{"formula": "Cu2MnGeS4", "sg": "I-42m", "case": "+2% biaxial strain in the (001) plane, other dimensions held", "xc": "rVV10", "density of states within about 0.2 eV of the Fermi level [states/eV per atom]": 0.118, "spin polarisation near the Fermi level [%]": 23.31, "largest spin moment on one atom [μB]": 4.147, "energy relative to the unstrained cell [meV/atom]": 7.037, "mean in-plane stress, positive in tension [GPa]": 2.853, "observed": "unstrained Cu2MnGeS4 (Pmn21): ordered moment 4.3 μB (for Mn, neutron diffraction)"}
{"formula": "Hf2NbSe3Te3", "sg": "P3m1", "case": "-2% biaxial strain in the (0001) plane", "xc": "DFT-HSE06", "density of states within about 0.2 eV of the Fermi level [states/eV per atom]": 0.311}
{"formula": "Fr3RbAg4", "sg": "Pmmm", "xc": "DFT-PBEsol", "density of states within about 0.2 eV of the Fermi level [states/eV per atom]": 0.063, "shear modulus (Hill average) [GPa]": 6.00, "Young's modulus (Hill average) [GPa]": 15.11, "Poisson's ratio (Hill average)": 0.259, "longitudinal speed of sound in a polycrystal [km/s]": 1.730, "transverse speed of sound in a polycrystal [km/s]": 0.987}
{"formula": "HfCr3Al2C2", "sg": "P3m1", "xc": "DFT-HSE06", "density of states within about 0.2 eV of the Fermi level [states/eV per atom]": 0.270, "shear modulus (Hill average) [GPa]": 139.7, "Young's modulus (Hill average) [GPa]": 336.6, "elastic constant C11 [GPa]": 371.8, "elastic constant C12 [GPa]": 87.46, "elastic constant C13 [GPa]": 118.4}
{"formula": "MgV2B6", "sg": "P6/mmm", "xc": "HLE17", "density of states within about 0.2 eV of the Fermi level [states/eV per atom]": 0.302}
{"formula": "ZrTi2V6", "sg": "C2/m", "case": "at 15 GPa", "xc": "BLYP", "density of states within about 0.2 eV of the Fermi level [states/eV per atom]": 1.494}
{"formula": "FeGaAl", "sg": "Pmmm", "xc": "DFT-PBEsol", "density of states within about 0.2 eV of the Fermi level [states/eV per atom]": 0.728, "mean Fermi velocity [10⁵ m/s]": 3.746, "largest spin moment on one atom [μB]": 0.000}
{"formula": "Ag5Al4", "sg": "Immm", "case": "-1.2% biaxial strain in the (010) plane", "xc": "rMS-RPBEl", "density of states within about 0.2 eV of the Fermi level [states/eV per atom]": 0.331}
{"formula": "LaCr2Si2", "sg": "I4/mmm", "case": "-0.8% uniaxial strain along [110]", "xc": "BEEF-vdW", "density of states within about 0.2 eV of the Fermi level [states/eV per atom]": 0.519, "largest spin moment on one atom [μB]": 2.272}
{"formula": "TmNiGe", "sg": "P63/mmc", "xc": "SCAN+rVV10", "density of states within about 0.2 eV of the Fermi level [states/eV per atom]": 1.318, "spin polarisation near the Fermi level [%]": -51.25, "largest spin moment on one atom [μB]": 1.743}
{"formula": "MnPd5Si", "sg": "P4/mmm", "case": "+2.4% biaxial strain in the (001) plane", "xc": "TPSS", "density of states within about 0.2 eV of the Fermi level [states/eV per atom]": 0.331, "spin polarisation near the Fermi level [%]": 13.96, "largest spin moment on one atom [μB]": 3.973, "energy relative to the unstrained cell [meV/atom]": 11.40, "mean in-plane stress, positive in tension [GPa]": 4.732}
{"formula": "fcc elemental silver", "case": "-0.75% biaxial strain in the (110) plane", "xc": "WC", "density of states within about 0.2 eV of the Fermi level [states/eV per atom]": 0.268, "mean Fermi velocity [10⁵ m/s]": 14.06}
{"formula": "AgSb2PSe2", "sg": "I-4m2", "case": "on the lattice of AgIn2PSe2", "xc": "DFT-r2SCAN", "density of states within about 0.2 eV of the Fermi level [states/eV per atom]": 0.400}
{"formula": "ordered In0.5Al0.5P0.75Sb0.25", "sg": "R3m", "xc": "DFT-PBEsol", "density of states within about 0.2 eV of the Fermi level [states/eV per atom]": 0.097}
{"formula": "TaRu2CrN4", "sg": "R3m", "xc": "DFT-PBEsol", "density of states within about 0.2 eV of the Fermi level [states/eV per atom]": 0.377, "spin polarisation near the Fermi level [%]": 58.51, "largest spin moment on one atom [μB]": 2.516}
{"formula": "ScPt5As", "sg": "P4/mmm", "case": "on the lattice of YPt5As", "xc": "DFT-HSE06", "density of states within about 0.2 eV of the Fermi level [states/eV per atom]": 0.151}
{"formula": "Pd3Si4", "sg": "C2/m", "xc": "DFT-r2SCAN", "density of states within about 0.2 eV of the Fermi level [states/eV per atom]": 0.316}
{"formula": "Pt3Al", "sg": "Pm-3m", "case": "-1% biaxial strain in the (111) plane", "xc": "DFT-HSE06", "density of states within about 0.2 eV of the Fermi level [states/eV per atom]": 0.496, "mean Fermi velocity [10⁵ m/s]": 5.330}
{"formula": "Mn2CuGa", "sg": "P4/mmm", "xc": "DFT (LDA)", "density of states within about 0.2 eV of the Fermi level [states/eV per atom]": 1.085, "mean Fermi velocity [10⁵ m/s]": 2.451, "spin polarisation near the Fermi level [%]": 31.17, "largest spin moment on one atom [μB]": 2.057, "magnetocrystalline anisotropy (positive for an easy axis) [meV/atom]": 0.121, "magnetocrystalline anisotropy per volume (positive for an easy axis) [MJ/m³]": 1.659}
{"formula": "YCu2Sn2", "sg": "P4/nmm", "case": "-1% biaxial strain in the (001) plane", "xc": "DFT-r2SCAN", "density of states within about 0.2 eV of the Fermi level [states/eV per atom]": 0.317, "energy relative to the unstrained cell [meV/atom]": 1.697, "mean in-plane stress, positive in tension [GPa]": -1.316}
{"formula": "Ti2NbSb", "sg": "Ama2", "case": "-1.5% biaxial strain in the (001) plane", "xc": "OFR2", "density of states within about 0.2 eV of the Fermi level [states/eV per atom]": 1.283}
{"formula": "MgZn2SeTe2", "sg": "Immm", "xc": "MVS", "density of states within about 0.2 eV of the Fermi level [states/eV per atom]": 0.092}
{"formula": "Zr2NbCo2", "sg": "Immm", "xc": "WC", "density of states within about 0.2 eV of the Fermi level [states/eV per atom]": 0.908}
{"formula": "Fe3Ni", "sg": "P2/m", "case": "+2% uniaxial strain along [100]", "xc": "LDA (VWN)", "density of states within about 0.2 eV of the Fermi level [states/eV per atom]": 1.157, "mean Fermi velocity [10⁵ m/s]": 2.514, "spin polarisation near the Fermi level [%]": -29.13, "largest spin moment on one atom [μB]": 2.416}